Compound, Space group, Case, Method, Remark, Result, experimental value
PtS2 (platinum disulfide), "P-3m1, trigonal", under uniaxial strain of -1% in the [11-20] direction, PBE+D3(BJ), without LO-TO splitting, highest-frequency Γ mode without LO–TO splitting 332 1/cm, "PtS2 (P-3m1): highest zone-centre phonon = 343 cm⁻¹ (film, Raman)"
InTe (indium monotelluride), -, "ultrathin sheet, +2% in-plane biaxial strain", DFT-PBE, -, ionisation energy 5.35 eV, -